First-principles data

Within DFT-r2SCAN, monoclinic La2PdZn (P21/m) (remark: metallic, and in good metals electrons carry most of the heat) is found to have a B/G of 5.24, a longitudinal wave velocity of 2.97 km s⁻¹, a sound velocity vT (shear mode) of 1.16 km s⁻¹, a mean sound velocity vm of 1.31 km s⁻¹, a ΘD of 131 K and a minimum lattice thermal conductivity of 0.33 W/mK.
orthorhombic MgNiGa (Imma) was studied in DFT-r2SCAN (remark: metallic, and in good metals electrons carry most of the heat), where its B/G equals 1.62, its longitudinal wave velocity equals 5.87 km s⁻¹, its sound velocity vT (shear mode) equals 3.42 km s⁻¹, its mean sound velocity vm equals 3.79 km s⁻¹, its ΘD equals 464 K and its minimum lattice thermal conductivity equals 1.2 W/mK.
Within DFT-r2SCAN, tetragonal Na2CaP4O12 (P4/nbm) is found to have a B/G of 1.58, a longitudinal wave velocity of 6.62 km s⁻¹, a sound velocity vT (shear mode) of 3.88 km s⁻¹, a mean sound velocity vm of 4.30 km s⁻¹, a ΘD of 557 K and a minimum lattice thermal conductivity of 1.5 W/mK.
Within r²SCAN+U, triclinic Ba3Cr2O7 (P-1) is found to have a B/G of 1.80, a longitudinal wave velocity of 5.19 km s⁻¹, a sound velocity vT (shear mode) of 2.93 km s⁻¹, a mean sound velocity vm of 3.26 km s⁻¹, a ΘD of 405 K and a minimum lattice thermal conductivity of 1.1 W/mK.
monoclinic Y2NiAlO6 (P21/c) was studied in r²SCAN+U, where its B/G equals 2.02, its longitudinal wave velocity equals 7.42 km s⁻¹, its sound velocity vT (shear mode) equals 4.05 km s⁻¹, its mean sound velocity vm equals 4.52 km s⁻¹, its ΘD equals 615 K and its minimum lattice thermal conductivity equals 1.8 W/mK.
Within DFT-r2SCAN, orthorhombic CaLaRh2Al (Imm2) (remark: metallic, and in good metals electrons carry most of the heat) is found to have a B/G of 2.78, a longitudinal wave velocity of 4.40 km s⁻¹, a sound velocity vT (shear mode) of 2.17 km s⁻¹, a mean sound velocity vm of 2.43 km s⁻¹, a ΘD of 261 K and a minimum lattice thermal conductivity of 0.63 W/mK.
orthorhombic CaYCuSe2S (Cmcm) was studied in DFT-r2SCAN, where its B/G equals 2.25, its longitudinal wave velocity equals 4.46 km s⁻¹, its sound velocity vT (shear mode) equals 2.36 km s⁻¹, its mean sound velocity vm equals 2.64 km s⁻¹, its ΘD equals 280 K and its minimum lattice thermal conductivity equals 0.65 W/mK.
monoclinic Sr3AgIn3 (C2/m) was studied in DFT-r2SCAN (remark: metallic, and in good metals electrons carry most of the heat), where its B/G equals 2.16, its longitudinal wave velocity equals 3.17 km s⁻¹, its sound velocity vT (shear mode) equals 1.69 km s⁻¹, its mean sound velocity vm equals 1.89 km s⁻¹, its ΘD equals 177 K and its minimum lattice thermal conductivity equals 0.36 W/mK.
YGaAl (Pnma) was studied in DFT-r2SCAN (remark: metallic, and in good metals electrons carry most of the heat), where its B/G equals 1.47, its longitudinal wave velocity equals 5.58 km s⁻¹, its sound velocity vT (shear mode) equals 3.34 km s⁻¹, its mean sound velocity vm equals 3.69 km s⁻¹, its ΘD equals 402 K and its minimum lattice thermal conductivity equals 0.91 W/mK.
C15 HoRh2 was studied in DFT-r2SCAN (remark: metallic, and in good metals electrons carry most of the heat), where its B/G equals 2.55, its longitudinal wave velocity equals 4.70 km s⁻¹, its sound velocity vT (shear mode) equals 2.39 km s⁻¹, its mean sound velocity vm equals 2.67 km s⁻¹, its ΘD equals 308 K and its minimum lattice thermal conductivity equals 0.79 W/mK.
tetragonal Sc4MgRu5 (P4/mmm) was studied in DFT-r2SCAN (remark: metallic, and in good metals electrons carry most of the heat), where its B/G equals 2.71, its longitudinal wave velocity equals 5.43 km s⁻¹, its sound velocity vT (shear mode) equals 2.70 km s⁻¹, its mean sound velocity vm equals 3.03 km s⁻¹, its ΘD equals 358 K and its minimum lattice thermal conductivity equals 0.95 W/mK.
Within DFT-r2SCAN, Mg8CuAu2 (C2/m) (remark: metallic, and in good metals electrons carry most of the heat) is found to have a B/G of 2.01, a longitudinal wave velocity of 4.35 km s⁻¹, a sound velocity vT (shear mode) of 2.38 km s⁻¹, a mean sound velocity vm of 2.65 km s⁻¹, a ΘD of 295 K and a minimum lattice thermal conductivity of 0.71 W/mK.
tetragonal Sc2PtAu (P4/mmm) was studied in DFT-r2SCAN (remark: metallic, and in good metals electrons carry most of the heat), where its B/G equals 3.10, its longitudinal wave velocity equals 4.18 km s⁻¹, its sound velocity vT (shear mode) equals 1.98 km s⁻¹, its mean sound velocity vm equals 2.23 km s⁻¹, its ΘD equals 251 K and its minimum lattice thermal conductivity equals 0.65 W/mK.
rhombohedral Ca3Ni6SiB2 (R-3m) was studied in DFT-r2SCAN (remark: metallic, and in good metals electrons carry most of the heat), where its B/G equals 1.95, its longitudinal wave velocity equals 6.00 km s⁻¹, its sound velocity vT (shear mode) equals 3.31 km s⁻¹, its mean sound velocity vm equals 3.69 km s⁻¹, its ΘD equals 463 K and its minimum lattice thermal conductivity equals 1.2 W/mK.
Within r²SCAN+rVV10, monoclinic C5H9Cl5MoNO2 (P21) is found to have a B/G of 1.91, a longitudinal wave velocity of 3.25 km s⁻¹, a sound velocity vT (shear mode) of 1.81 km s⁻¹, a mean sound velocity vm of 2.01 km s⁻¹, a ΘD of 255 K and a minimum lattice thermal conductivity of 0.69 W/mK.
kuksite (Pb3Zn3(TeO6)(PO4)2) was studied in DFT-r2SCAN, where its B/G equals 2.56, its longitudinal wave velocity equals 4.51 km s⁻¹, its sound velocity vT (shear mode) equals 2.29 km s⁻¹, its mean sound velocity vm equals 2.56 km s⁻¹, its ΘD equals 318 K and its minimum lattice thermal conductivity equals 0.88 W/mK.
tetragonal Ti3Mn2Ir (P4/mmm) was studied in DFT-r2SCAN (remark: metallic, and in good metals electrons carry most of the heat), where its B/G equals 2.26, its longitudinal wave velocity equals 5.54 km s⁻¹, its sound velocity vT (shear mode) equals 2.92 km s⁻¹, its mean sound velocity vm equals 3.27 km s⁻¹, its ΘD equals 407 K and its minimum lattice thermal conductivity equals 1.1 W/mK.
Within DFT-r2SCAN, tetragonal La2Pt4ZnSi3 (P-4m2) (remark: metallic, and in good metals electrons carry most of the heat) is found to have a B/G of 3.77, a longitudinal wave velocity of 4.28 km s⁻¹, a sound velocity vT (shear mode) of 1.89 km s⁻¹, a mean sound velocity vm of 2.14 km s⁻¹, a ΘD of 241 K and a minimum lattice thermal conductivity of 0.64 W/mK.
tetragonal Ti3FeRu4 (P4/mmm) was studied in DFT-r2SCAN (remark: metallic, and in good metals electrons carry most of the heat), where its B/G equals 1.99, its longitudinal wave velocity equals 6.56 km s⁻¹, its sound velocity vT (shear mode) equals 3.60 km s⁻¹, its mean sound velocity vm equals 4.01 km s⁻¹, its ΘD equals 494 K and its minimum lattice thermal conductivity equals 1.3 W/mK.
In the lab, NiS (P63/mmc) shows a Debye temperature of 373 K (calorimetric, low-temperature heat capacity). NiS (P63/m) was studied in DFT-r2SCAN (remark: metallic, and in good metals electrons carry most of the heat), where its B/G equals 3.17, its longitudinal wave velocity equals 5.48 km s⁻¹, its sound velocity vT (shear mode) equals 2.58 km s⁻¹, its mean sound velocity vm equals 2.91 km s⁻¹, its ΘD equals 329 K and its minimum lattice thermal conductivity equals 0.86 W/mK.
hexagonal Y3Mg3CuGe2 (P-62m) was studied in DFT-r2SCAN (remark: metallic, and in good metals electrons carry most of the heat), where its B/G equals 1.34, its longitudinal wave velocity equals 5.52 km s⁻¹, its sound velocity vT (shear mode) equals 3.37 km s⁻¹, its mean sound velocity vm equals 3.73 km s⁻¹, its ΘD equals 399 K and its minimum lattice thermal conductivity equals 0.88 W/mK.
Within DFT-r2SCAN, monoclinic Ca2MgPtO6 (P21/c) is found to have a B/G of 2.10, a longitudinal wave velocity of 6.44 km s⁻¹, a sound velocity vT (shear mode) of 3.47 km s⁻¹, a mean sound velocity vm of 3.88 km s⁻¹, a ΘD of 511 K and a minimum lattice thermal conductivity of 1.5 W/mK.
Within DFT-r2SCAN, orthorhombic BaMgAgGa2 (Imm2) (remark: metallic, and in good metals electrons carry most of the heat) is found to have a B/G of 1.87, a longitudinal wave velocity of 3.82 km s⁻¹, a sound velocity vT (shear mode) of 2.13 km s⁻¹, a mean sound velocity vm of 2.38 km s⁻¹, a ΘD of 245 K and a minimum lattice thermal conductivity of 0.54 W/mK.
La2CuPtO6 (P21/m) was studied in DFT-r2SCAN, where its B/G equals 2.54, its longitudinal wave velocity equals 5.39 km s⁻¹, its sound velocity vT (shear mode) equals 2.74 km s⁻¹, its mean sound velocity vm equals 3.07 km s⁻¹, its ΘD equals 393 K and its minimum lattice thermal conductivity equals 1.1 W/mK.